Compound; Symmetry; Theory; Remark; Result; experiment
NaBe2BC2; Pnma, #62; diffusion Monte Carlo on cohesion (with LDA's fixed nodes, against r2SCAN); -; diffusion Monte Carlo correction to the cohesive energy -0.17 eV/atom; -
B2 strontium oxide; -; DFT (r2SCAN); -; net magnetization 0.00 μ_B/atom; -
YMn3O5; P63/mmc; r2SCANh; -; formation energy -2.57 eV/atom; -
HfP2S6; Fdd2; DFT (r2SCAN); -; "shear elastic modulus 6 GPa; elastic modulus (E) 15 GPa"; -
iron tetrafluoride; P21/c, #14; r2SCAN+U; -; "calculated density 3.50 g/cm3; formation energy with respect to competing phases 29 meV per atom"; -
Zn3In2N4; P42/nmc, #137; DFT (r2SCAN); -; average volume per atom 13.4 Å³/atom; -
Be2AlPN4; Pc, #7; r2SCAN+rVV10; -; calculated E_gap 5.76 eV; -
BaY2Te4; Cm, #8; r2SCAN+rVV10; -; average volume per atom 38.9 Å³/atom; BaY2Te4 (Pnma): volume 34.95 Å³/atom (diffraction)
TaNb2Se5; R3m, #160; r2SCAN+rVV10; the magnetic order is undecided; net magnetization 0.00 μ_B/atom; -
Ga2RuO6; P-31m; DFT (r2SCAN); -; calculated E_gap 0.00 eV; -
MnMoN2; R3m, #160; DFT (r2SCAN); -; "highest magnetic moment on any atom 3.83 μB; Js 0.00 T; energy advantage of parallel spin alignment over the best alternative arrangement -235 meV per magnetic atom"; -
Fe9C; P63mc, #186; PBEsol with spin-orbit coupling in second variation; -; "magnetic anisotropy energy density K from PBEsol 3.12 MJ/m³; PBEsol MAE per magnetic atom 0.246 meV; orbital moment mL of the most magnetic atom calculated with PBEsol 0.091 μB"; -